1. HfZrO4 (HZO) (Pc), neutral Hf vacancy (VHf), 24-atom supercell: HSE06 hybrid DFT (remark: doubtful) calculated widest gap near the Fermi level 2.834 eV, calculated gap between filled and empty levels 1.422 eV, net spin moment of the cell 2 μB, largest spin moment on one atom 0.744 μB
2. olivine-type magnesium thioaluminate, neutral Al-on-Mg antisite (AlMg), 28-atom supercell: optB88-vdW calculated widest gap near the Fermi level 2.867 eV, calculated gap between filled and empty levels 0.000 eV [expt.: undoped MgAl2S4 (Pnma): band gap 4.33 eV (single crystal, 13 K, optical absorption)]
3. alpha-cristobalite-like carbon dioxide, Sb replacing C (SbC), 12.5% Sb substitution: r2SCAN meta-GGA calculated widest gap near the Fermi level 2.901 eV, calculated gap between filled and empty levels 0.810 eV
4. Zn4TeSe2S (P-42m), neutral S-on-Se antisite (SSe), 32-atom supercell: HSE06@PBE calculated widest gap near the Fermi level 2.014 eV, calculated gap between filled and empty levels 2.014 eV
5. SnGeSi6O16 (C2), neutral O vacancy (VO) (site 4 of 8), 24-atom supercell: mBJ calculated widest gap near the Fermi level 6.383 eV, calculated gap between filled and empty levels 6.383 eV
6. InGa3Se3S (P3m1): DFT-LDA calculated widest gap near the Fermi level 0.578 eV, calculated gap between filled and empty levels 0.578 eV
7. Pb2SSe (P4mm): PBE0 calculated widest gap near the Fermi level 1.378 eV, calculated gap between filled and empty levels 1.378 eV [expt.: PbS0.5Se0.5 (alloy, Fm-3m): band gap 0.33 eV (300 K)]
8. Sn3S5Se (P3m1), neutral S vacancy (VS) (site 2 of 5), 36-atom supercell: HSE06@PBE calculated widest gap near the Fermi level 1.266 eV, calculated gap between filled and empty levels 1.266 eV
9. 4H-silicon carbide, Ga replacing Si (GaSi) (site 2 of 2), site fraction 1/16: PBE+D3 calculated widest gap near the Fermi level 1.925 eV, calculated gap between filled and empty levels 0.000 eV [expt.: undoped SiC (4H, P63mc): band gap 3.26 eV (300 K)]
10. Ag2GaAlO4 (P-3m1): WC calculated widest gap near the Fermi level 0.921 eV, calculated gap between filled and empty levels 0.921 eV
11. Ga6P5As (Pm): DFT-LDA calculated widest gap near the Fermi level 1.342 eV, calculated gap between filled and empty levels 1.342 eV
12. GaAl2N3 (Cm): DFT (PBEsol) calculated widest gap near the Fermi level 3.230 eV, calculated gap between filled and empty levels 3.230 eV [expt.: GaAl2N3 (alloy, P63mc): band gap 4.87 eV (film, optical transmittance and reflectance)]
13. GeSi3 (Pmn21), +1.5% biaxial strain in the (001) plane: GFN1-xTB (tight binding) calculated widest gap near the Fermi level 0.272 eV, calculated gap between filled and empty levels 0.272 eV
14. SrPbTi2O6 (Pmm2): r²SCAN+rVV10 calculated widest gap near the Fermi level 2.446 eV, calculated gap between filled and empty levels 2.446 eV [expt.: Pb0.5Sr0.5TiO3 (alloy): optical gap 3.55 eV (film)]
15. Al2TaNbO8 (Cm), neutral O vacancy (VO) (site 8 of 8), 36-atom supercell: HSE06@PBE calculated widest gap near the Fermi level 3.590 eV, calculated gap between filled and empty levels 2.043 eV
16. Sc2O3 (scandium oxide) (R-3c), neutral Sc self-interstitial (Sc(i)), 40-atom supercell: DFT (PBE) calculated widest gap near the Fermi level 3.462 eV, calculated gap between filled and empty levels 0.000 eV [expt.: undoped Sc2O3 (cubic, Ia-3): band gap 6.0 eV]
17. BeO (beryllium oxide) (P42/mnm), Zn replacing Be (ZnBe), site fraction 1/16: HSE06@PBE calculated widest gap near the Fermi level 7.934 eV, calculated gap between filled and empty levels 7.934 eV [expt.: undoped BeO (P63mc): band gap 10.6 eV]
18. In2Al5P6As (Cm): DFT (PBEsol) calculated widest gap near the Fermi level 1.136 eV, calculated gap between filled and empty levels 1.136 eV
19. beta-Ge3N4 (P63/m), neutral Ge interstitial, 28-atom cell: DFT (PBEsol) (remark: doubtful: the moment doesn't fit the electron count, so bands are partly filled on this k-mesh) calculated widest gap near the Fermi level 1.962 eV, calculated gap between filled and empty levels 0.000 eV
20. Mg2AlNbO6 (R3), neutral O vacancy (VO) (site 2 of 2), 40-atom supercell: DFT-LDA calculated widest gap near the Fermi level 2.759 eV, calculated gap between filled and empty levels 0.746 eV
21. MoSSe (P3m1): PW91 calculated widest gap near the Fermi level 0.614 eV, calculated gap between filled and empty levels 0.614 eV [expt.: MoSSe (P3m1): optical gap 1.68 eV (film, 1 layer, photoluminescence)]
22. tetragonal zirconia, neutral Zr self-interstitial (Zr(i)), 24-atom supercell: r2SCAN meta-GGA calculated widest gap near the Fermi level 2.281 eV, calculated gap between filled and empty levels 1.435 eV [expt.: undoped ZrO2 (tetragonal, P42/nmc): band gap 5.8 eV]
23. LiInO2 (lithium indium oxide) (P4/nmm), Mn replacing Li (MnLi), doped with 25% manganese, biaxially strained by +1.5% in the ordered crystal's own (001) plane: r2SCAN meta-GGA (remark: doubtful: the moment doesn't fit the electron count, so bands are partly filled on this k-mesh) calculated widest gap near the Fermi level 0.923 eV, calculated gap between filled and empty levels 0.000 eV [expt.: undoped LiInO2 (tetragonal, I41/amd): band gap 4.0 eV (powder, UV-vis diffuse reflectance)]
24. CdSiMoO6 (P312): r2SCAN meta-GGA calculated widest gap near the Fermi level 2.149 eV, calculated gap between filled and empty levels 2.149 eV